Computed values

PET-OMat-S (machine-learned potential) predicts that zircon-type LuVO4 (I41/amd) (uniaxial ε_[001] = +4.5%, ε_⊥ = 0) (remark: without LO-TO splitting) has a top optical phonon of 844 cm⁻¹. As measured, unstrained LuVO4 (I41/amd) has a highest zone-centre phonon of 900 cm⁻¹ (single crystal, polarized micro-Raman spectroscopy). PET-MAD-S 1.6 (machine-learned potential) predicts that C11b MoSi2 (uniaxial ε_[001] = +2.4%, ε_⊥ = 0) (remark: without LO-TO splitting) has a top optical phonon of 385 cm⁻¹. Experimentally, unstrained MoSi2 (I4/mmm) has a highest zone-centre phonon of 440 cm⁻¹ (Raman scattering). SevenNet-l3i5 (machine-learned potential) gives Na2KTe3 (P-62m) (remark: without LO-TO splitting) a top optical phonon of 129 cm⁻¹. GFN1-xTB (tight binding) gives Si (C2/m) (uniaxial strain ∥ [100]: +3.6%) (remark: without LO-TO splitting) a top optical phonon of 458 cm⁻¹. In experiments on unstrained Si (diamond, Fd-3m), the highest zone-centre phonon is 15.56 THz (Raman spectroscopy). GGA-PBEsol gives KLaTi2O6 (P4/mmm) (remark: without LO-TO splitting) a top optical phonon of 736 cm⁻¹. GGA-PBEsol gives thortveitite-type In2Ge2O7 (remark: without LO-TO splitting) a top optical phonon of 979 cm⁻¹. PET-MAD-S 1.6 (machine-learned potential) predicts that Pb2SeTe (R-3m) (remark: without LO-TO splitting) has a top optical phonon of 120 cm⁻¹. MACE-MPA-0 (machine-learned potential) gives BC2P (P2221) (remark: without LO-TO splitting) a top optical phonon of 647 cm⁻¹. GFN1-xTB (tight binding) predicts that a freestanding sheet of GaN (remark: without LO-TO splitting) has a top optical phonon of 542 cm⁻¹. MACE-MPA-0 (machine-learned potential) predicts that YPdInO4 (I4mm) (remark: without LO-TO splitting) has a top optical phonon of 651 cm⁻¹. GGA-PBE predicts that TiLi2Al (Fm-3m) (remark: without LO-TO splitting) has a top optical phonon of 461 cm⁻¹. GGA-PBE predicts that Pd2GeSi (Pmn21) (remark: without LO-TO splitting) has a top optical phonon of 347 cm⁻¹. GGA-PBE predicts that Mn3RhN (Pm-3m) (remark: without LO-TO splitting) has a top optical phonon of 557 cm⁻¹. PET-OMat-S (machine-learned potential) gives ZrHfN2 (P4/mmm) (remark: without LO-TO splitting) a top optical phonon of 487 cm⁻¹. SevenNet-l3i5 (machine-learned potential) gives CrMoN2 (Cm) (remark: without LO-TO splitting) a top optical phonon of 699 cm⁻¹. GGA-PBEsol gives GaSb (+0.75% equibiaxial strain in (110)) (remark: without LO-TO splitting) a top optical phonon of 224 cm⁻¹. When GaSb (F-43m) is measured, the highest zone-centre phonon is 226 cm⁻¹ (by Raman scattering, on a bulk sample). BLYP+D3 gives Cd2ZnTe3 (Cm) (remark: without LO-TO splitting) a top optical phonon of 171 cm⁻¹. MACE-MPA-0 (machine-learned potential) gives Ba3SnTi2O9 (P4/mmm) (remark: without LO-TO splitting) a top optical phonon of 653 cm⁻¹. PET-OMat-S (machine-learned potential) gives MoVF6Cl2 (Fm-3m) (remark: not the ground state; without LO-TO splitting) a top optical phonon of 480 cm⁻¹. GGA-PBE predicts that zinc blende HgSe (F-43m) (+4.5% equibiaxial strain in (001)) (remark: without LO-TO splitting) has a top optical phonon of 111 cm⁻¹. As measured, unstrained HgSe (F-43m) has a highest zone-centre phonon of 133 cm⁻¹ (90 K, Raman scattering). SevenNet-0 (machine-learned potential) predicts that RbIF2 (R-3m) (remark: without LO-TO splitting) has a top optical phonon of 354 cm⁻¹. PET-OMat-S (machine-learned potential) predicts that rock-salt LaSb (Fm-3m) (+1.5% biaxial strain in the (001) plane, other dimensions held) (remark: without LO-TO splitting) has a top optical phonon of 111 cm⁻¹. PET-MAD-S 1.6 (machine-learned potential) predicts that TaW (Cmmm) (remark: without LO-TO splitting) has a top optical phonon of 165 cm⁻¹. GGA-PBE predicts that GaBP2 (R3m) (+1% equibiaxial strain in (0001)) (remark: without LO-TO splitting) has a top optical phonon of 710 cm⁻¹.